DFT results

Formula & Symmetry & Case & Theory & Remark & Result & experiment \\
\hline
Sn$_{2}$ZnO$_{3}$ & Pmmn, #59 & neutral V$_{\mathrm{O}}$ center (next to 2 Sn and 2 Zn), supercell size: 24 atoms & GW (G0W0@r²SCAN) & - & computed max. energy gap near E$_{F}$ 0.952 eV; computed electronic gap between occupied and empty levels 0.952 eV & - \\
MgGaSnN₃ & Cc & neutral gallium on the tin site (Ga_Sn), supercell of 36 atoms & hybrid DFT (HSE06) & doubtful: a missing or small moment may come from starting with too little spin, or none & computed max. energy gap near E$_{F}$ 2.418 eV; computed electronic gap between occupied and empty levels 0.000 eV & - \\
Mo3VTe8 & P-6m2 & neutral Te vacancy (site 3 of 4), 36-atom cell & B3LYP & - & computed max. energy gap near E$_{F}$ 0.798 eV; computed electronic gap between occupied and empty levels 0.798 eV; total spin magnetic moment of the cell 5 μB; max. atomic spin moment m$_{s}$ 1.378 μB & - \\
spinel ZnGa2O4 & Fd-3m & Na substituting for Zn, 1 in 8 & hybrid DFT (HSE06) & - & computed max. energy gap near E$_{F}$ 4.246 eV; computed electronic gap between occupied and empty levels 0.000 eV; total spin magnetic moment of the cell 1 μB; max. atomic spin moment m$_{s}$ 0.103 μB & - \\
BiTaO4 & P-1 & Ir substituting for Ta (site 1 of 2), 1 in 4 & hybrid DFT (HSE06) & doubtful & computed max. energy gap near E$_{F}$ 1.567 eV & undoped BiTaO4 (P-1): band gap = 2.77 eV (powder, UV-visible diffuse reflectance) \\
AuGaSe$_{2}$ & Cc, #9 & neutral V$_{\mathrm{Au}}$ center, supercell size: 32 atoms & DFT (r2SCAN) & - & computed max. energy gap near E$_{F}$ 1.582 eV; computed electronic gap between occupied and empty levels 0.000 eV & - \\
Cs$_{4}$HClBr$_{2}$ & P2/m, #10 & S$_{\mathrm{Br}}$ center (site 2 of 2), 1 of 8 replaced & DFT-PBEsol & - & computed max. energy gap near E$_{F}$ 3.255 eV; computed electronic gap between occupied and empty levels 0.000 eV & - \\
Ti$_{2}$Pd$_{2}$GaBi & I-42d, #122 & - & RS-DDH & - & computed max. energy gap near E$_{F}$ 0.597 eV; computed electronic gap between occupied and empty levels 0.597 eV & - \\
BeZn$_{3}$Te$_{4}$ & P3m1, #156 & Sb$_{\mathrm{Te}}$ center (site 3 of 4), 1 of 16 replaced & hybrid DFT (HSE06) & - & computed max. energy gap near E$_{F}$ 2.106 eV; computed electronic gap between occupied and empty levels 0.000 eV & - \\
ilmenite-type LiNbO3 & R-3 & S substituting for O, 1 in 24 & DD-r²SCANH & - & computed max. energy gap near E$_{F}$ 4.944 eV; computed electronic gap between occupied and empty levels 4.944 eV & undoped LiNbO3 (R3c): optical gap = 3.8 eV (single crystal, onset of fundamental absorption, approximate) \\
SrLaAgSeTe$_{2}$ & Cmcm, #63 & neutral V$_{\mathrm{Se}}$ center, supercell size: 36 atoms & hybrid DFT (HSE06) & - & computed max. energy gap near E$_{F}$ 1.191 eV; computed electronic gap between occupied and empty levels 1.191 eV & - \\
BeHgZn₂S₄ & R3m, No. 160 & - & DFT (r2SCAN) & - & computed max. energy gap near E$_{F}$ 1.406 eV; computed electronic gap between occupied and empty levels 1.406 eV & - \\